Computed values

1. GeSi5N8 in Pm, no. 6, ε_biax = +3% in the (001) plane: HSE06@PBE theoretical smallest direct gap 5.356 eV
2. ZnPbSe2 in P-6m2, no. 187: LDA formation energy -0.35 eV per atom
3. CdSn2SeTe2 in P3m1, no. 156, cell parameters taken from Sn2GeSeTe2: AM05 (remark: doubtful) density of states within about 0.2 eV of the Fermi level 0.101 states/eV per atom
4. beta-quartz silica, ε_biax = +1% in the (10-10) plane: HSE06@PBE theoretical smallest direct gap 7.651 eV [measured: unstrained SiO2 (P42/mnm): optical gap = 8.75 eV (single crystal, 290 K, optical absorption threshold)]
5. GaInSSe in R3m, no. 160, ε_biax = +1.6% in the (0001) plane: PBE+D3(BJ) strain normal to the (0001) plane -1.085 %
6. Ba3HfTi2O9 in Cmm2: r²SCAN (remark: doubtful) hole mass (harmonic mean over directions) 1.235 m_e
7. corundum-type In2O3 in R-3c, +3.6% biaxial strain in the (0001) plane: HSE06@PBE theoretical smallest direct gap 2.116 eV [measured: unstrained In2O3 (Ia-3): band gap = 2.95 eV (ceramic, diffuse reflectance)]
8. Mo2WTiSi8 in I-4m2, no. 119: SCAN (remark: doubtful: it includes the strain energy of another functional's geometry) formation energy -0.37 eV per atom
9. germanium disulfide in Pa-3, no. 205: RPBE+D3 formation energy -0.02 eV per atom [measured: GeS2 (phase not stated): formation enthalpy = -125.4 kJ/mol (298 K)]
10. ReMoS4 in Cm, no. 8: LDA density of states within about 0.2 eV of the Fermi level 0.456 states/eV per atom
11. rock-salt VN in Fm-3m: PBEsol (remark: without LO-TO splitting) highest zone-center phonon frequency 391 cm⁻¹
12. Nb2Pd3Se8 in Pbam, no. 55, ε_biax = +2% in the (001) plane: PBEsol mean electron effective mass 0.43 electron masses
13. Mo2WTaN4 in Pmm2, no. 25: PET-OMAD-S (machine-learned potential) shear modulus (Hill average) 146.7 GPa, Young's modulus (Hill average) 384.4 GPa, Poisson's ratio (Hill average) 0.310, longitudinal speed of sound in a polycrystal 6.516 km/s, transverse speed of sound in a polycrystal 3.419 km/s, elastic Debye temperature 526.1 K
14. WSSe, sheet: HSE03 (remark: doubtful) electron affinity 3.84 eV
15. Y2PtSnO6 in R-3: PBE formation energy -1.96 eV per atom
16. AlGa2P3 in P3m1, no. 156: r²SCAN formation energy -0.59 eV per atom
17. V2HfN3 in P-3m1, no. 164: PBEsol density of states within about 0.2 eV of the Fermi level 0.699 states/eV per atom, Drude plasma energy (mean over directions) 5.327 eV, Drude plasma energy (in the basal plane) 5.329 eV, Drude plasma energy (along c) 5.323 eV, resistivity times mean free path, ρλ (mean over directions) 6.968 10⁻¹⁶ Ω m², resistivity times mean free path, ρλ (in the basal plane) 6.835 10⁻¹⁶ Ω m²
18. skutterudite iridium triantimonide, [111] axis strained uniaxially by -1.6%: PBE0@PBE (remark: doubtful: the smearing may have much effect on the result) theoretical smallest direct gap 1.143 eV
19. Ti2N2O in Cmc2_1, no. 36: GW (G0W0 from PBE) theoretical band gap 3.53 eV
20. GaIn4Sb5 in R3m, no. 160: PBE lattice constant a 4.637 Å, lattice constant c 56.76 Å, density 5.362 g/cm³, mean distance to the nearest neighbour 2.817 Å
21. WPb2O5 in Pnma, no. 62: PBEsol (remark: doubtful) hole mass (harmonic mean over directions) 2.372 m_e
22. MoWO6 in Pm, no. 6, [010] axis strained uniaxially by -2.4%: PBE0@PBE theoretical smallest direct gap 4.893 eV
23. AgAuAl in R3m: SevenNet-l3i5 (machine-learned potential) bulk modulus 103 GPa
24. cadmium telluride, [001] axis strained uniaxially by -1.6%: Stillinger-Weber (force field) volume 34.2 Å³ per atom [measured: unstrained CdTe (F-43m): volume = 34.01 Å³/atom (diffraction)]